Computed values

Within DFT (LDA), Mo2CoNi (space group Pmmm) (with the lattice vectors of Fe2CoNi) is found to have a density of states N(E) averaged over approximately E_F ± 0.2 eV of 0.615 states/eV per atom.
Within DFT (PBEsol), WMoN2 (space group P-3m1) ((11-20) plane strained biaxially by +2%) is found to have a lattice parameter along the a axis of 2.862 Å, a c of 5.802 Å, a crystal density of 12.64 g/cc, an average nearest-neighbour interatomic distance of 2.184 Å, a min. W–1NN distance of 2.182 Å and a maximum distance from W to its first-shell neighbors of 2.188 Å.
Within PBE+D3(BJ), W3NbS4Te4 (space group Pm) is found to have a calculated energy gap of 0.00 eV.
TlNaBa2I6 (space group P4/mmm) was studied in DFT (r2SCAN), where its calculated energy gap equals 2.96 eV.
wurtzite gallium mononitride (+2% uniaxial deformation along [1-100]) was studied in Stillinger-Weber (force field), where its ΔE vs. the undeformed cell equals 4.011 meV atom⁻¹ and its longitudinal stress in uniaxial tension (+) or compression (−) equals 5.646 GPa.
Within DFT (PBE), an atomically thin sheet of TiSn3S8 is found to have an E_vac − E_VBM of 6.42 eV.
Ni2InBi (space group Pmn21) (+3.6% uniaxial deformation along [010]) was studied in DFT (PBEsol), where its calculated energy gap equals 0.00 eV.
Within DFT (PBEsol), GaAlBi2 (space group Pmc21) is found to have a formation energy from the elements of 0.10 eV per atom.
rubidium auride (space group Pm-3m) was studied in DFT (r2SCAN) (remark: without LO-TO splitting), where its top zone-centre optical mode equals 72 cm⁻¹.
Within DFT (r2SCAN), ThPt2Si2 (space group I4/mmm) (-3.6% biaxial strain in the (100) plane) is found to have a mean atomic volume of 17.3 Å³ per atom.
Co15Au4Sb (space group P4/mmm) was studied in DFT (PBE), where its magnetic moment equals 1.20 μB per atom.
Within LAK, Al2AsSb (space group Pmm2) (remark: doubtful: it includes the strain energy of another functional's geometry) is found to have a formation energy from the elements of -0.37 eV per atom.
Within DFT (PBE), La4O4SSe (space group P2/m) ((001) plane strained biaxially by +1.2%) is found to have a reciprocal of the direction-averaged inverse hole effective mass of 1.184 m_e, a ΔE vs. the undeformed cell of 2.894 meV atom⁻¹ and an average in-plane normal stress (+ tensile, − compressive) of 1.840 GPa.
Within HSE06@PBE, bismuth selenide chloride (space group Pnma) is found to have a calculated energy gap of 2.18 eV.
Within DFT (PBE), hexagonal close-packed metallic lithium (-2% uniaxial deformation along [11-20]) is found to have a c of 5.059 Å, a crystal density of 0.576 g/cc, an average nearest-neighbour interatomic distance of 2.969 Å, a min. Li–1NN distance of 2.969 Å, a maximum distance from Li to its first-shell neighbors of 3.085 Å and an average transverse strain of 0.680 %. In the lab, unstrained Li (P63/mmc) shows a = 3.111, c = 5.093 Å (78 K, diffraction). In the lab, unstrained Li (hcp, P63/mmc) shows a density of 0.544 g/cm³ (78 K, X-ray diffraction).
CdSnZnO3 (space group Pmm2) was studied in HSE06@PBE, where its calculated energy gap equals 1.11 eV.
Within CHGNet 0.3.0 (machine-learned potential), Na5MnSO2 (space group P4/mmm) is found to have a mean atomic volume of 20.0 Å³ per atom.
Within DFT (PBEsol), HfZrTi2O8 (space group C2/m) (-0.5% biaxial strain in the (100) plane) is found to have a reciprocal of the direction-averaged inverse hole effective mass of 2.066 m_e, a ΔE vs. the undeformed cell of 0.621 meV atom⁻¹ and an average in-plane normal stress (+ tensile, − compressive) of -1.482 GPa.
Within DFT (PBE), LuMn6Pb6 (space group P6/mmm) is found to have a formation energy from the elements of 0.25 eV per atom.
Within rev-vdW-DF2, TaMoS3Se (space group P3m1) ((0001) plane strained biaxially by -0.5%) is found to have a density of states N(E) averaged over approximately E_F ± 0.2 eV of 0.437 states/eV per atom.
gallium(III) antimonide-I was studied in PET-MAD-S 1.6+D3(BJ) (machine-learned potential), where its mean atomic volume equals 28.4 Å³ per atom.
Within DFT (PBEsol), Ca2TiNbO6 (space group P4/mmm) (remark: doubtful: it includes the strain energy of another functional's geometry) is found to have a formation energy from the elements of -3.11 eV per atom.
TmYAg2 (space group Fm-3m) was studied in PW91, where its magnetic moment equals 0.32 μB per atom.
LaNbO4 (space group I41/a) (-0.75% biaxial strain in the (001) plane) was studied in DFT (PBE) (remark: doubtful), where its electron band mass equals 3.53 m_e.